{"formula": "NbTaCo", "sg": "No. 74", "xc": "r2SCAN+rVV10", "volume [Å³ per atom]": 15.5}
{"formula": "Nb4GeSn3", "sg": "No. 215", "xc": "r2SCAN", "volume [Å³ per atom]": 29.4}
{"formula": "Cd2Zn2STe3", "sg": "No. 38", "xc": "Stillinger-Weber (force field)", "volume [Å³ per atom]": 28.6}
{"formula": "ε-Ti2N", "sg": "P42/mnm", "experiment": "volume = 12.37 Å³/atom (diffraction)", "xc": "MACE-MPA-0 (machine-learned potential)", "volume [Å³ per atom]": 12.3}
{"formula": "Hf6N2O", "sg": "No. 162", "case": "at 2.5 GPa", "xc": "r2SCAN", "volume [Å³ per atom]": 15.1}
{"formula": "TaRe2MoP4", "sg": "No. 156", "xc": "HSE06", "volume [Å³ per atom]": 14.3}
{"formula": "GaAl4N2P3", "sg": "No. 119", "xc": "LDA", "volume [Å³ per atom]": 15.4}
{"formula": "quaternary Heusler MnCoNiSn", "case": "-1% biaxial strain in the (001) plane", "xc": "r2SCAN", "volume [Å³ per atom]": 13.6}